r2SCAN+rVV10 run on 1T-VTe2, (0001) biaxial strain, ε∥ = +3%, ε⊥ = 0 finished: total magnetic moment per atom = 0.44 μ_B/atom
SOGGA11 run on Fe7Ni2 (space group P-3m1) finished: total magnetic moment per atom = 2.19 μ_B/atom
PBEsol run on Mo-Mn-Ru-Zn compound MoMnRuZn (space group F-43m) finished: total magnetic moment per atom = 0.23 μ_B/atom
rMS-RPBEl run on Ta2Mn2Cr3Ru (space group Pmmm) (remark: doubtful) finished: total magnetic moment per atom = 0.27 μ_B/atom
LDA run on Ag-Co-Al compound Ag2CoAl3 (space group P4/mmm) finished: total magnetic moment per atom = 0.05 μ_B/atom
r²SCAN run on NiAgRh5 (space group R3m) finished: total magnetic moment per atom = 0.17 μ_B/atom
TASK run on Sc-Co-In compound Sc3CoIn2 (space group P4/mmm), at p = 15 GPa finished: total magnetic moment per atom = 0.00 μ_B/atom
LDA run on hafnium zirconium vanadium selenide (HfZrVSe6) (space group R3) finished: total magnetic moment per atom = 0.13 μ_B/atom
TASK run on MnCo2Al2Ga2 (space group F222) finished: total magnetic moment per atom = 0.47 μ_B/atom
r2SCAN+rVV10 run on L10 NiFe (space group P4/mmm) finished: total magnetic moment per atom = 1.76 μ_B/atom [measured: Fe0.5Ni0.5 (alloy, Fm-3m): saturation moment per atom 1.65 μB (magnetisation)]
r²SCAN run on Ni-Ag-Cu compound Ni2AgCu5 (space group C2/m), uniaxial strain ∥ [001]: +2% finished: total magnetic moment per atom = 0.09 μ_B/atom
MGGAC run on Fe2CrCSn (space group P4/mmm), biaxially strained by +1% in the (001) plane finished: total magnetic moment per atom = 1.18 μ_B/atom
PBEsol run on iron aluminum nitride (Fe3AlN4) (space group R3m), biaxially strained by -1.2% in the (0001) plane (remark: doubtful) finished: total magnetic moment per atom = 0.00 μ_B/atom
r²SCAN run on CeAuOS (space group Cmme) finished: total magnetic moment per atom = 0.25 μ_B/atom
PBEsol run on TaNb2Co8Al (space group R3m), spins ferromagnetic (remark: doubtful) finished: total magnetic moment per atom = 0.01 μ_B/atom
r²SCAN run on Ti-Pd-Ag compound Ti2PdAg (space group Fm-3m) finished: total magnetic moment per atom = 0.61 μ_B/atom
sX-LDA run on silver manganese chloride (Ag2MnCl4) (space group I-4) finished: total magnetic moment per atom = 0.71 μ_B/atom
LAK run on CrOCl, two-dimensional crystal, +1% in-plane uniaxial strain perpendicular to the shortest lattice vector finished: total magnetic moment per atom = 1.00 μ_B/atom
r²SCAN run on Co-Sn compound Co2Sn (space group P6_3/mmc), using the Co2Ge cell parameters finished: total magnetic moment per atom = 0.41 μ_B/atom [measured: unstrained Co2Sn (P63/mmc): saturation moment per atom 0.2667 μB (polycrystal, 10 K, magnetometry)]
r²SCAN run on Hf-Mn-Ir compound Hf2Mn3Ir (space group R-3m), ↑↑ spin arrangement finished: total magnetic moment per atom = 0.95 μ_B/atom
PBEsol run on mercury chromium oxide (HgCr2O4) (space group I4_1/amd), biaxially strained by -3% in the (100) plane finished: total magnetic moment per atom = 0.00 μ_B/atom
HSE06 run on La2NiS4 (space group Fmmm) finished: total magnetic moment per atom = 0.00 μ_B/atom
r²SCAN run on lanthanum titanium aluminum oxide (La3TiAl2O9) (space group P-3m1) finished: total magnetic moment per atom = 0.07 μ_B/atom
r²SCAN run on calcium nickel manganese oxide (Ca3NiMnO6) (space group R-3c) (remark: not the ground state) finished: total magnetic moment per atom = 0.45 μ_B/atom